GaAl3N4 (Pm-3m, no. 221) ((001) in-plane biaxial strain of +2.25%, no out-of-plane cell relaxation) was studied in PBE, where its theoretical lowest direct bandgap equals 1.453 eV. As measured, Al0.75Ga0.25N (alloy, wurtzite, P63mc) has a band gap of 5.25 eV (film, 300 K, deep-UV photoluminescence). Within LDA, W2TeO9 (Cm, no. 8) is found to have a CBM effective mass of 0.54 mₑ.